{"formula": "CsK2AgO2", "sg": "I4/mmm, No. 139", "xc": "DFT (r2SCAN)", "theoretical Eg (direct) [eV]": 2.046}
{"formula": "In3Al2AsSb4", "sg": "R3m, No. 160", "xc": "hybrid DFT (HSE06)", "theoretical Eg (direct) [eV]": 0.308}
{"formula": "Mg2AlNbO6", "sg": "R3, No. 146", "xc": "hybrid DFT (HSE06)", "theoretical Eg (direct) [eV]": 5.514}
{"formula": "CsSrCO3F", "sg": "P-6m2", "xc": "hybrid DFT (HSE06)", "theoretical Eg (direct) [eV]": 6.067}
{"formula": "antiperovskite Mg3NBi", "xc": "hybrid DFT (HSE06)", "theoretical Eg (direct) [eV]": 1.466, "reciprocal of the direction-averaged inverse hole effective mass [m0]": 0.155}
{"formula": "2H-MoTe2", "sg": "P6_3/mmc, No. 194", "case": "[1-100], [0001] shear strain component = +4.5%", "xc": "hybrid DFT (HSE06)", "theoretical Eg (direct) [eV]": 1.420, "experimental value": "unstrained MoTe2 (P63/mmc): smallest direct gap 1.06 eV (spectroscopic ellipsometry)"}
{"formula": "CsCuC2", "sg": "P4/mmm", "xc": "DFT (LDA)", "theoretical Eg (direct) [eV]": 1.375}
{"formula": "HfWO5", "sg": "Amm2, No. 38", "xc": "HISS", "theoretical Eg (direct) [eV]": 2.076}
{"formula": "ZrGeO4", "sg": "I4_1md, No. 109", "case": "fixed ZrPbO4 cell", "xc": "GW (G0W0@HSE06)", "theoretical Eg (direct) [eV]": 2.960}
{"formula": "PbTa2O6", "sg": "P4/mmm, No. 123", "xc": "r2SCANh", "theoretical Eg (direct) [eV]": 3.853}
{"formula": "Y2O2ClI", "sg": "P4mm, No. 99", "xc": "mBEEF", "theoretical Eg (direct) [eV]": 4.494}
{"formula": "CsClF6", "sg": "R-3m, No. 166", "xc": "SCAN+rVV10", "theoretical Eg (direct) [eV]": 3.596}
{"formula": "wurtzite BeS", "case": "at 1.5 gigapascals", "xc": "DFT (LDA)", "theoretical Eg (direct) [eV]": 4.997}
{"formula": "Hg5Zn2S7", "sg": "I-4m2, No. 119", "xc": "r2SCANh", "theoretical Eg (direct) [eV]": 0.892}
{"formula": "AlBN2", "sg": "P-4m2, No. 115", "xc": "hybrid DFT (HSE06)", "theoretical Eg (direct) [eV]": 4.443}
{"formula": "SiGe", "sg": "Amm2", "xc": "GFN1-xTB (tight binding)", "theoretical Eg (direct) [eV]": 0.369}
{"formula": "Nb2O5", "sg": "C2/m, No. 12", "case": "ε_[100] = -0.8%, uniaxial", "xc": "r2SCAN+rVV10", "remark": "doubtful: it relaxed to a cell whose proportions differ from the given one's by over 8%", "theoretical Eg (direct) [eV]": 2.999, "experimental value": "unstrained Nb2O5 (orthorhombic, Pbam): band gap 3.5 eV"}
{"formula": "MgZnCd5Te7", "sg": "Cm", "xc": "MS1", "theoretical Eg (direct) [eV]": 1.181}
{"formula": "chalcopyrite MgSiAs2", "case": "at 0.5 gigapascals", "xc": "r2SCAN+D3(BJ)-ATM", "theoretical Eg (direct) [eV]": 1.470, "experimental value": "MgSiAs2 (I-42d) at ambient pressure: optical gap 1.83 eV (at an unstated temperature)"}
{"formula": "CdB2SiO6", "sg": "R-3", "case": "on the lattice of CdB2GeO6", "xc": "revPBE0", "theoretical Eg (direct) [eV]": 6.405}
{"formula": "AgAlSe2", "sg": "P3m1", "case": "-0.75% uniaxial strain along [1-100]", "xc": "hybrid DFT (HSE06)", "theoretical Eg (direct) [eV]": 1.975, "energy relative to the unstrained structure [meV atom⁻¹]": 0.317, "uniaxial normal stress (compression negative) [GPa]": -0.639, "experimental value": "unstrained AgAlSe2 (chalcopyrite, I-42d): band gap 2.55 eV"}
{"formula": "ilmenite-type ZnTiO3", "sg": "R-3", "case": "+2.25% uniaxial strain along [0001]", "xc": "B3LYP", "theoretical Eg (direct) [eV]": 5.016, "experimental value": "unstrained ZnTiO3 (R-3): band gap 3.1 eV"}
{"formula": "Ta3NbCo4Ge4", "sg": "P-43m, No. 215", "case": "ε_[110] = +1%, uniaxial", "xc": "SG4", "theoretical Eg (direct) [eV]": 1.460}
{"formula": "AgHg2AlSe3S", "sg": "Cm", "xc": "hybrid DFT (HSE06)", "theoretical Eg (direct) [eV]": 1.097, "reciprocal of the direction-averaged inverse hole effective mass [m0]": 0.339}